{"compound": "VTa7C4", "space_group": "No. 6", "method": "HSEsol", "mean atomic volume [Å3/atom]": 13.1}
{"compound": "GeSi5", "space_group": "No. 21", "system": "(001)-plane biaxial strain: +1.5%", "method": "GFN1-xTB (tight binding)", "hole effective mass (harmonic mean over directions) [m₀]": 0.395, "elastic strain energy [meV/atom]": 3.881, "average in-plane normal stress (+ tensile, − compressive) [GPa]": 1.812}
{"compound": "VCu2", "space_group": "Immm", "method": "PET-OMat-S (machine-learned potential)", "bulk elastic modulus [GPa]": 161}
{"compound": "SiGe4", "space_group": "No. 166", "system": "(11-20)-plane biaxial strain: -1%", "method": "GFN1-xTB (tight binding)", "calculated VBM–CBM gap [eV]": 0.00, "observed": "unstrained Ge0.8Si0.2 (alloy, Fd-3m): band gap = 0.86 eV (single crystal)"}
{"compound": "Cu2BaO2", "space_group": "No. 141", "system": "under uniaxial strain of +2% in the [100] direction", "method": "GGA-PBEsol", "calculated Eg^dir [eV]": 1.223}
{"compound": "AgNi2AlTe4", "space_group": "I-42m", "method": "GGA-PBEsol", "bulk elastic modulus [GPa]": 65}
{"compound": "GaPd5Zr", "space_group": "No. 123", "system": "under uniaxial strain of +1% in the [001] direction", "method": "AM05", "calculated VBM–CBM gap [eV]": 0.00}
{"compound": "SnZr2", "space_group": "No. 140", "method": "PET-OMat-S (machine-learned potential)", "C44 [GPa]": 82.11, "νH": 0.239, "longitudinal wave velocity of the polycrystalline aggregate [km s⁻¹]": 5.225, "polycrystalline shear wave velocity [km s⁻¹]": 3.060, "ΘD (elastic) [K]": 355.0}
{"compound": "SnRh2Ba", "space_group": "No. 194", "system": "(10-10)-plane biaxial strain: -3%", "method": "r²SCAN", "c-axis lattice parameter [Å]": 10.86, "ρ_calc [g/cm3]": 7.899, "avg. NN distance rNN [Å]": 2.750, "shortest center-to-vertex distance in the Ba coordination polyhedron [Å]": 3.117, "distance from Ba to its farthest first-shell neighbor [Å]": 3.117, "strain along the (10-10) plane normal [%]": 1.952}
{"compound": "pyrochlore In2Ge2O7", "system": "(111)-plane biaxial strain: +1.5%", "method": "r²SCAN", "elastic strain energy [meV/atom]": 4.094, "average in-plane normal stress (+ tensile, − compressive) [GPa]": 4.391}
{"compound": "SnPb3S2Se2", "space_group": "No. 25", "system": "under uniaxial strain of +1% in the [100] direction", "method": "r²SCAN", "mean atomic volume [Å3/atom]": 27.8}
{"compound": "AlRbI4O12", "space_group": "No. 5", "method": "M06-HF", "calculated VBM–CBM gap [eV]": 10.99}
{"compound": "monoclinic NbYO4", "method": "GGA-PBEsol", "mean atomic volume [Å3/atom]": 12.1, "observed": "volume = 12.36 Å³/atom (diffraction)"}
{"compound": "Ti2Hf2N", "space_group": "No. 65", "method": "PBEsol+DMFT", "largest local d moment surviving at long times in the paramagnet [μ_B]": 0.162, "highest instantaneous on-site magnetic moment of the d electrons [μ_B]": 1.605, "m*/m_band": 1.178}
{"compound": "SbSO", "space_group": "No. 139", "system": "under an applied pressure of 2 GPa", "method": "MGGAC", "calculated VBM–CBM gap [eV]": 0.00}
{"compound": "rutile SnO2", "system": "(100)-plane biaxial strain: -1.5%", "method": "HSE", "calculated VBM–CBM gap [eV]": 3.09, "observed": "SnO2 (P42/mnm): band gap = 3.6 eV (n-type)"}